Simulation summary

| formula | symmetry | experimental value | functional | result |
|---|---|---|---|---|
| ZnBe2MoN4 | I-42m | - | r²SCANh | calculated direct band gap 3.46 eV; density ρ 4.97 g/cm3 |
| GaZn2CuSe4 | I-4 | - | HSE06 hybrid DFT | calculated direct band gap 1.74 eV |
| ZnLuTlTe3 | Cmcm | - | HSE06 hybrid DFT | calculated direct band gap 2.03 eV |
| Ti6Li2O13 | C2/m | band gap 3.52 eV (powder) | HSE06 hybrid DFT | calculated direct band gap 4.63 eV |
| PtK2Cl4 | P4/mmm | - | HSE06 hybrid DFT | calculated direct band gap 3.43 eV |
| Dion–Jacobson Nb3Ca2RbO10 | - | - | HSE06 hybrid DFT | calculated direct band gap 3.60 eV; density ρ 4.38 g/cm3; energy relative to competing phases 40 meV per atom |
| HgBi2F8 | C2/m | - | r2SCAN meta-GGA | calculated direct band gap 3.89 eV |
| elpasolite CeNaCs2Cl6 | - | CeNaCs2Cl6 (Fm-3m): optical gap 3.52 eV (nanostructure, UV-vis absorption) | r2SCAN meta-GGA | calculated direct band gap 1.20 eV |
| AuIrF6 | P-1 | - | r2SCAN meta-GGA | calculated direct band gap 0.42 eV |
| PtBS | P2_1/c | - | HSE06 hybrid DFT | calculated direct band gap 1.24 eV |
| Ag2LaLiP2 | P-3m1 | - | HSE06 hybrid DFT | calculated direct band gap 1.38 eV; density ρ 6.24 g/cm3; energy relative to competing phases -19 meV per atom |
| CsK2CuO2 | P42/m | - | HSE06 hybrid DFT | calculated direct band gap 3.05 eV |
| BiOI | P4/nmm | smallest direct gap 1.94 eV (298 K, optical absorption) | DFT (PBE) | calculated direct band gap 1.87 eV |
| HfSiO4 | I4_1/amd | density 7 g/cm³ (hafnon, zircon type) | PBE0 | calculated direct band gap 8.39 eV; density ρ 6.94 g/cm3; energy relative to competing phases -24 meV per atom |
| BaMg2Br6 | P-31m | - | HSE06 hybrid DFT | calculated direct band gap 5.69 eV |
| PdPS | C2/c | PdPS (Pbcn): band gap 1.4 eV (single crystal, 300 to 450 K, thermal gap, twice the activation energy, resistivity vs temperature) | HSE06 hybrid DFT | calculated direct band gap 2.12 eV |